r²SCAN0 run on NaC (Immm, #71) finished: calculated largest eigenvalue gap in the neighborhood of the Fermi level = 5.671 eV, calculated energy gap between occupied and unoccupied states = 5.671 eV
DD-r²SCANH run on CaMg2S3 (P-3m1, #164), neutral Mg self-interstitial, 24-atom cell (remark: doubtful: the moment doesn't fit the electron count, so bands are partly filled on this k-mesh) finished: calculated largest eigenvalue gap in the neighborhood of the Fermi level = 2.581 eV, calculated energy gap between occupied and unoccupied states = 0.000 eV, M_tot per cell = 1.5 Bohr magnetons, maximum spin magnetic moment on a single atom = 0.175 Bohr magnetons
evGW0@r²SCAN run on Cd7ZnS8 (Imm2) finished: calculated largest eigenvalue gap in the neighborhood of the Fermi level = 0.881 eV, calculated energy gap between occupied and unoccupied states = 0.881 eV
rev-vdW-DF2 run on In3Se2S (C2/m), neutral S-on-Se antisite (site 2 of 2), 36-atom cell finished: calculated largest eigenvalue gap in the neighborhood of the Fermi level = 1.065 eV, calculated energy gap between occupied and unoccupied states = 1.065 eV
PBEsol run on delafossite ScCuO2 (R-3m), Ta substituting for Sc, 1 in 7 finished: calculated largest eigenvalue gap in the neighborhood of the Fermi level = 1.863 eV, calculated energy gap between occupied and unoccupied states = 0.000 eV [measured: undoped ScCuO2 (3-layer polytype, R-3m): optical gap = 3.88 eV (powder, UV-vis absorption spectra)]
HSE06 run on CdIn2SnO6 (R3, #146), Si dopant on an In site (site 1 of 2), 1 in 6 finished: calculated largest eigenvalue gap in the neighborhood of the Fermi level = 2.081 eV, calculated energy gap between occupied and unoccupied states = 0.000 eV
r²SCAN+rVV10 run on Mo4SSe5Te2 (P1) finished: calculated largest eigenvalue gap in the neighborhood of the Fermi level = 0.719 eV, calculated energy gap between occupied and unoccupied states = 0.719 eV
HSE06 run on CaZnHf2N4 (Cmcm, #63), Li dopant on a Zn site, 1 in 4 finished: calculated largest eigenvalue gap in the neighborhood of the Fermi level = 1.532 eV, calculated energy gap between occupied and unoccupied states = 0.000 eV
PBEsol run on SnS2 (Fd-3m), Mg substituting for Sn, 6.25% Mg (remark: doubtful: the moment doesn't fit the electron count, so bands are partly filled on this k-mesh) finished: calculated largest eigenvalue gap in the neighborhood of the Fermi level = 0.918 eV, calculated energy gap between occupied and unoccupied states = 0.000 eV [measured: undoped SnS2 (2H, P-3m1): band gap = 2.2 eV (indirect)]
HSE06 run on Ga8PAs4Sb3 (Cm, #8) finished: calculated largest eigenvalue gap in the neighborhood of the Fermi level = 0.650 eV, calculated energy gap between occupied and unoccupied states = 0.650 eV
DD-r²SCANH run on baryte (BaSO4), Sr dopant on a Ba site, 1 in 8 finished: calculated largest eigenvalue gap in the neighborhood of the Fermi level = 10.36 eV, calculated energy gap between occupied and unoccupied states = 10.36 eV
HSE06 run on InGa6P7 (Imm2, #44) finished: calculated largest eigenvalue gap in the neighborhood of the Fermi level = 2.167 eV, calculated energy gap between occupied and unoccupied states = 2.167 eV
HSE06 run on Sc3In3Ga2N8 (P2/m, #10), Si dopant on a Ga site (site 2 of 2), 1 in 4 finished: calculated largest eigenvalue gap in the neighborhood of the Fermi level = 1.515 eV, calculated energy gap between occupied and unoccupied states = 0.000 eV
DD-PBE0 run on In6GaAlN8 (Pm, #6), neutral N self-interstitial, 32-atom cell finished: calculated largest eigenvalue gap in the neighborhood of the Fermi level = 0.314 eV, calculated energy gap between occupied and unoccupied states = 0.314 eV, M_tot per cell = 1 Bohr magnetons, maximum spin magnetic moment on a single atom = 0.324 Bohr magnetons
r²SCAN+rVV10 run on Rh2O3(II)-type Al2O3, Co dopant on an Al site, 1 in 16 (remark: doubtful) finished: calculated largest eigenvalue gap in the neighborhood of the Fermi level = 2.917 eV [measured: undoped Al2O3 (phase not stated): band gap = 8.8 eV (direct)]
HSE06 run on Tl2Au4S3 (Pmmn, #59), neutral S self-interstitial, 36-atom cell finished: calculated largest eigenvalue gap in the neighborhood of the Fermi level = 1.790 eV, calculated energy gap between occupied and unoccupied states = 1.790 eV [measured: undoped Tl2Au4S3 (phase not stated): band gap = 1.63 eV (direct)]
BEEF-vdW run on In2SnS5 (P1, #1) finished: calculated largest eigenvalue gap in the neighborhood of the Fermi level = 1.589 eV, calculated energy gap between occupied and unoccupied states = 1.589 eV
r²SCAN+rVV10 run on CsZn4P2As (P4/mmm, #123) finished: calculated largest eigenvalue gap in the neighborhood of the Fermi level = 0.467 eV, calculated energy gap between occupied and unoccupied states = 0.467 eV
HSE06 run on In3GaAl4As8 (Cm, #8), neutral Ga on the As site (site 2 of 8), 32-atom cell finished: calculated largest eigenvalue gap in the neighborhood of the Fermi level = 0.204 eV, calculated energy gap between occupied and unoccupied states = 0.000 eV
r²SCAN+rVV10 run on Pb2Sn8Se5Te5 (P1, #1), neutral Pb-site vacancy (next to 5 Se and 1 Te), 40-atom cell finished: calculated largest eigenvalue gap in the neighborhood of the Fermi level = 0.254 eV, calculated energy gap between occupied and unoccupied states = 0.000 eV
r²SCAN0+SOC run on rhombohedral BiAlO3 (R3c, #161), P dopant on an Al site, 25% P finished: calculated largest eigenvalue gap in the neighborhood of the Fermi level = 4.002 eV, calculated energy gap between occupied and unoccupied states = 4.002 eV
HISS run on ScInGaN3 (P-3m1, #164), Ti dopant on a Sc site, 1 in 8 (remark: doubtful) finished: calculated largest eigenvalue gap in the neighborhood of the Fermi level = 2.054 eV
r²SCAN+rVV10 run on ZrTeSe4 (C2/m, #12), neutral Zr-site vacancy, 36-atom cell (remark: doubtful: the cell, or its vacuum, may be too small for this result) finished: calculated largest eigenvalue gap in the neighborhood of the Fermi level = 0.509 eV, calculated energy gap between occupied and unoccupied states = 0.509 eV
HSE06+SOC run on Tl2ReCl6 (Fm-3m), Pb substituting for Tl, 1 in 8 (remark: not the ground state; doubtful: the moment doesn't fit the electron count, so bands are partly filled on this k-mesh) finished: calculated largest eigenvalue gap in the neighborhood of the Fermi level = 1.618 eV, M_tot per cell = 10.56 Bohr magnetons, maximum spin magnetic moment on a single atom = 2.285 Bohr magnetons, magnitude of the largest atomic orbital magnetic moment = 0.108 Bohr magnetons
HSE06 run on Sr4RuGaO8 (Cmmm, #65) (remark: not the ground state) finished: calculated largest eigenvalue gap in the neighborhood of the Fermi level = 2.349 eV, calculated energy gap between occupied and unoccupied states = 2.349 eV, maximum spin magnetic moment on a single atom = 1.796 Bohr magnetons
vdW-DF-cx run on cubic ZrV2O7 (Pa-3, #205), As dopant on an O site (next to 1 V), 1 in 28 (remark: doubtful) finished: calculated largest eigenvalue gap in the neighborhood of the Fermi level = 0.888 eV [measured: undoped ZrV2O7 (Pa-3): optical gap = 2.05 eV (ceramic, 298 K, UV-vis absorption)]
HSE06 run on Ag2BiSbSe4 (Imma, #74), Te dopant on a Se site (next to 3 Ag, 1 Bi and 2 Sb), 1 in 16 finished: calculated largest eigenvalue gap in the neighborhood of the Fermi level = 0.623 eV, calculated energy gap between occupied and unoccupied states = 0.623 eV
HSE06 run on Ba2GeTe2F2 (P-4m2, #115) finished: calculated largest eigenvalue gap in the neighborhood of the Fermi level = 1.082 eV, calculated energy gap between occupied and unoccupied states = 1.082 eV
LDA run on ZrGeSSe3 (Cmc2_1, #36), Ta dopant on a Zr site, 1 in 6 finished: calculated largest eigenvalue gap in the neighborhood of the Fermi level = 0.328 eV, calculated energy gap between occupied and unoccupied states = 0.000 eV
HSE06 run on BaMo6Te6 (P-6, #174), Sn dopant on a Mo site (site 1 of 2), 1 in 12 finished: calculated largest eigenvalue gap in the neighborhood of the Fermi level = 0.516 eV, calculated energy gap between occupied and unoccupied states = 0.516 eV
PBEsol run on Zn2GeSi2O8 (C2/m) finished: calculated largest eigenvalue gap in the neighborhood of the Fermi level = 2.777 eV, calculated energy gap between occupied and unoccupied states = 2.777 eV
DSH run on Ba2Ca2As2O (I4/mmm, #139), neutral Ca on the Ba site, 35-atom cell finished: calculated largest eigenvalue gap in the neighborhood of the Fermi level = 1.498 eV, calculated energy gap between occupied and unoccupied states = 1.498 eV